Calculated properties

defect chalcopyrite cadmium gallium selenide (I-4, tetragonal) | HSE06 | calculated lowest direct bandgap 2.28 eV [measured: smallest direct gap 2.41 eV (optical absorption)]
Li3SrAlO4 (P1) | an estimate of Ce³⁺'s light (PBEsol ΔSCF and a learned potential's force constants) | estimated Stokes shift for trivalent cerium 0.20 eV | estimated PL linewidth of each Ce(III) doublet component at T = 300 K 179 meV
Ni2ErP2 (I4/mmm, tetragonal) | r²SCAN | mean atomic volume 13.7 Å3/atom
YTeO3F (P21/m, monoclinic) | r2SCAN+rVV10 | enthalpy of formation -2.69 eV atom⁻¹
ordered Sc0.5Al0.5N (R-3m, rhombohedral) | r²SCAN | net magnetic moment μ 0.00 μB/atom
ZnCuNb2Ti2(001) surface (Pmma, orthorhombic) | r²SCAN | electron work function 4.50 eV
GaScS3(0001) surface (P-3m1, trigonal) | r2SCAN+rVV10 | surface energy 0.13 J m-2
Co2BeSi (Fm-3m) | PBEsol | mean atomic volume 9.3 Å3/atom
Mo4TcP5 (Amm2) | r²SCAN | density ρ 7.39 g/cm³ | decomposition energy (negative if stable) 21 meV per atom | E_coh per atom 5.24 eV atom⁻¹ | density of states at the Fermi energy 0.36 per eV per atom
Ca2ZrS4 (Cmmm) | r²SCAN | mean atomic volume 25.0 Å3/atom
GaMgCl3 (R-3, rhombohedral) | r2SCAN+rVV10 | density ρ 2.61 g/cm³ | decomposition energy (negative if stable) 99 meV per atom | E_coh per atom 3.37 eV atom⁻¹
GaAs, doped with 10^16.4 cm⁻³ Zn, grown at 600 °C with anion share 0.2 and 10^−1 bar of hydrogen, annealed at 400 °C | VASP (PBEsol with hybrid band edges) (remark: an upper limit) | log10 of the compensating charge density in cm⁻³ 12